With GFN1-xTB (tight binding), we obtain for GaP (P63mc) (at 10 GPa) a volume of 20 A^3/atom. Experimentally, GaP (F-43m) at ambient pressure has a volume of 20.24 Å³/atom (diffraction).

With optB86b-vdW, we obtain for cristobalite-type BAsO4 (I-4) (-1.5% biaxial strain in the (001) plane) a volume of 11 A^3/atom. When unstrained BAsO4 (I-4) is measured, the volume is 11.26 Å³/atom (diffraction).

With DFT (PBE), we obtain for cubic BaCl₂ (Fm3̄m, no. 225) a volume of 34 A^3/atom. Experimentally, BaCl2 (Fm-3m) has a volume of 32.95 Å³/atom (diffraction).

With MACE-MPA-0 (machine-learned potential), we obtain for rhombohedral InGaScAlO₆ (R3, no. 146) (+1.5% strain applied along the [0001] axis) a volume of 11 A^3/atom.

With Tersoff (force field), we obtain for monoclinic GeSi₅ (C2/m, no. 12) (+2% strain applied along the [010] axis) a volume of 21 A^3/atom.

Calculations on monoclinic PtCo₃Ti₂Si₂ (Pm, no. 6) with DFT (r2SCAN) yield a volume of 13 A^3/atom.

Calculations on monoclinic Cd₂SiMoO₇ (Cm, no. 8) with DFT (PBEsol) yield a volume of 14 A^3/atom.

Calculations on tetragonal Co₂ZrSi₂ (I4/mmm, no. 139) (-1% equibiaxial strain in (001)) with DFT (PBE) yield a volume of 13 A^3/atom.

Calculations on orthorhombic ordered In₀.₄Ga₀.₂Al₀.₄Sb (Imm2, no. 44) with DFT (PBE) yield a volume of 33 A^3/atom.

With DFT (PBE), we obtain for orthorhombic ordered Zr₀.₇₅Ti₀.₂₅S₂ (Amm2, no. 38) a volume of 20 A^3/atom.

With PBE+D3(BJ), we obtain for Mg2CaCl6 (C2/m) a volume of 24 A^3/atom.

With PET-OMat-S (machine-learned potential), we obtain for tetragonal GeHf₅N₈ (I4̄, no. 82) a volume of 13 A^3/atom.

With MACE-MPA-0 (machine-learned potential), we obtain for orthorhombic VNbO₄ (Cmmm, no. 65) (+1.2% equibiaxial strain in (001)) a volume of 12 A^3/atom.

With rVV10, we obtain for monoclinic FePS₃ (C2/m, no. 12) a volume of 20 A^3/atom. In experiments on it, the volume is 19.73 Å³/atom (diffraction).

With DFT (LDA), we obtain for CsBiF4 (R-3m) a volume of 18 A^3/atom.

Calculations on In4GaAs2Bi3 (I-4m2) with DFT (PBE) yield a volume of 34 A^3/atom.

With MACE-MPA-0 (machine-learned potential), we obtain for Ti3W3C2N4 (P3m1) a volume of 10 A^3/atom.

Calculations on cubic LiAlPtSn (F4̄3m, no. 216) with WC yield a volume of 16 A^3/atom.

With DFT (PBE), we obtain for AuAgZn2 (Fm-3m) a volume of 16 A^3/atom. In experiments on it, the volume is 15.60 Å³/atom (diffraction).

With PBE+D3(BJ), we obtain for rhombohedral PbSnAs₂ (R3m, no. 160) (P = 2 GPa) a volume of 31 A^3/atom.

With DFT (PBEsol), we obtain for hexagonal LaNi₂Zn (P6₃/mmc, no. 194) (+2.4% equibiaxial strain in (0001)) a volume of 16 A^3/atom.

With SevenNet-0 (machine-learned potential), we obtain for monoclinic PdNiGeSi (Pm, no. 6) (+4.5% equibiaxial strain in (001)) (remark: doubtful: it relaxed to a cell whose proportions differ from the given one's by over 8%) a volume of 15 A^3/atom.

With DFT (PBEsol), we obtain for trigonal CuGaOTe (P3m1, no. 156) a volume of 18 A^3/atom.

Calculations on ScGaAlN3 (Imm2) with MACE-MPA-0 (machine-learned potential) yield a volume of 10 A^3/atom.